## PH₄I (P4/nmm)
HSE06+D3 results
unit-cell edge length a: 6.330 angstrom
lattice parameter c: 4.622 angstrom
ρ: 2.904 g/cc
average nearest-neighbour interatomic distance: 1.643 angstrom
average interlayer spacing: 4.622 angstrom
measured: a = 6.353, c = 4.629 Å (tetragonal), density 2.86 g/cm³ (tetragonal)

## Al₄AuPt₃Y₂ (P-4m2)
r2SCAN results
unit-cell edge length a: 4.230 angstrom
lattice parameter c: 10.40 angstrom

## Ba2TlPCl2 (P-6m2)
r2SCAN results
unit-cell edge length a: 4.498 angstrom
lattice parameter c: 11.93 angstrom
ρ: 4.613 g/cc
average nearest-neighbour interatomic distance: 3.214 angstrom
separation of the closest pair of atoms: 3.161 angstrom

## Pt5Se8Te2 (P3m1)
r²SCAN+D3(BJ) results
unit-cell edge length a: 3.803 angstrom
lattice parameter c: 25.62 angstrom

## Zn₆MgSe₅Te₂ (R3m), gold replacing zinc (site 2 of 6), 1 out of 18
r2SCAN results
unit-cell edge length a: 4.110 angstrom
lattice parameter c: 71.60 angstrom
⟨d⟩ from the doped site to its 4 NNs: 2.678 angstrom
relative variation of the volume per atom: 0.161 %

## GaPdY₂ (P4/mmm), aluminum replacing gallium, 1 out of 8
r2SCAN results
unit-cell edge length a: 3.529 angstrom
lattice parameter c: 7.131 angstrom
⟨d⟩ from the doped site to its 8 NNs: 3.129 angstrom
relative variation of the volume per atom: 0.216 %

## Sn₆Cu₄AuCo (P-3m1)
PBEsol results
unit-cell edge length a: 4.087 angstrom
lattice parameter c: 15.38 angstrom
ρ: 9.121 g/cc
average nearest-neighbour interatomic distance: 2.583 angstrom
separation of the closest pair of atoms: 2.467 angstrom

## MoTa₇ (Pmmm), vanadium replacing tantalum (site 4 of 5), 1 out of 28
r2SCAN results
unit-cell edge length a: 3.277 angstrom
unit cell dimension b: 4.636 angstrom
lattice parameter c: 9.260 angstrom
⟨d⟩ from the doped site to its 14 NNs: 3.003 angstrom
relative variation of the volume per atom: -0.768 %

## In7As5Sb2 (Cm)
r2SCAN results
unit-cell edge length a: 7.642 angstrom
unit cell dimension b: 4.412 angstrom
lattice parameter c: 25.36 angstrom

## InMg₂NaSe₄ (Ama2)
r2SCAN results
unit-cell edge length a: 8.571 angstrom
unit cell dimension b: 8.578 angstrom
lattice parameter c: 12.25 angstrom
ρ: 3.704 g/cc
average nearest-neighbour interatomic distance: 2.582 angstrom
mean bond length at the Na site for 4-fold coordination: 2.779 angstrom

## Pd₂Pt₉Ti (P4/mmm)
r2SCAN results
unit-cell edge length a: 3.921 angstrom
lattice parameter c: 11.80 angstrom

## NbMoSn4 (I4/mcm), Pb substituting for Sn, 1 in 16
r2SCAN results
unit-cell edge length a: 6.845 angstrom
lattice parameter c: 11.25 angstrom
⟨d⟩ from the doped site to its 13 NNs: 3.282 angstrom
relative variation of the volume per atom: 0.592 %

## In₂NbTa₂S₆ (C2), tellurium replacing sulfur, 1 out of 18
PBEsol results
unit-cell edge length a: 9.997 angstrom
unit cell dimension b: 5.768 angstrom
lattice parameter c: 8.737 angstrom
⟨d⟩ from the doped site to its 3 NNs: 2.786 angstrom
relative variation of the volume per atom: 2.832 %

## Co₄Cr (C2/m)
r2SCAN results
remark: doubtful
unit-cell edge length a: 7.965 angstrom
unit cell dimension b: 3.521 angstrom
lattice parameter c: 5.632 angstrom

## L10 CdPd
r2SCAN results
unit-cell edge length a: 3.039 angstrom
lattice parameter c: 3.686 angstrom
measured: a = 3.028, c = 3.631 Å (diffraction)

## AuAg₃Se₂ (R32)
PBEsol results
unit-cell edge length a: 7.264 angstrom
lattice parameter c: 8.392 angstrom
ρ: 8.814 g/cc
average nearest-neighbour interatomic distance: 2.624 angstrom
separation of the closest pair of atoms: 2.480 angstrom
measured: AuAg3Se2 (fischesserite, I4132): density 9.1 g/cm³ (X-ray density)

## Bi₅SbS₃Te₆, two-dimensional (2D) nanosheet
r2SCAN results
unit-cell edge length a: 4.261 angstrom
unit cell dimension b: 11.29 angstrom
vertical distance between the top and bottom atoms: 7.654 angstrom

## Ba₅Ge₂Bi (Fmmm), silicon replacing germanium, 1 out of 8
r2SCAN results
unit-cell edge length a: 12.57 angstrom
unit cell dimension b: 12.54 angstrom
lattice parameter c: 16.30 angstrom
average distance from the impurity site to its closest neighbour: 2.673 angstrom
relative variation of the volume per atom: -0.147 %

## Hg₂K₂SO₃Cl₄ (P2₁/m), indium replacing mercury (next to 2 Cl), 1 out of 4
r2SCAN results
unit-cell edge length a: 9.623 angstrom
unit cell dimension b: 5.927 angstrom
lattice parameter c: 10.41 angstrom
⟨d⟩ from the doped site to its 2 NNs: 2.609 angstrom
relative variation of the volume per atom: 1.355 %

## BiIn (P-6m2), germanium replacing indium, 1 out of 18
r2SCAN results
unit-cell edge length a: 3.446 angstrom
lattice parameter c: 5.757 angstrom
⟨d⟩ from the doped site to its 12 NNs: 3.357 angstrom
relative variation of the volume per atom: 0.370 %

## SnAg₂Mg (P4/mmm), aluminum replacing tin, 1 out of 8
r2SCAN results
unit-cell edge length a: 4.274 angstrom
lattice parameter c: 4.191 angstrom
⟨d⟩ from the doped site to its 12 NNs: 2.930 angstrom
relative variation of the volume per atom: -1.231 %

## SnTlFe₂O₆ (R3), cobalt replacing iron (site 2 of 2), 1 out of 8
r2SCAN results
unit-cell edge length a: 5.358 angstrom
lattice parameter c: 14.15 angstrom
⟨d⟩ from the doped site to its 6 NNs: 2.131 angstrom
relative variation of the volume per atom: -0.392 %

## Mg₂Ba₂P₂O (I4/mmm)
HSE06 results
unit-cell edge length a: 4.325 angstrom
lattice parameter c: 16.69 angstrom
ρ: 4.270 g/cc
average nearest-neighbour interatomic distance: 2.512 angstrom
mean bond length at the P site for 8-fold coordination: 3.010 angstrom

## CoRu₂Sc₃ (P4/mmm)
r2SCAN results
unit-cell edge length a: 3.170 angstrom
lattice parameter c: 9.455 angstrom
ρ: 6.919 g/cc
average nearest-neighbour interatomic distance: 2.734 angstrom
separation of the closest pair of atoms: 2.725 angstrom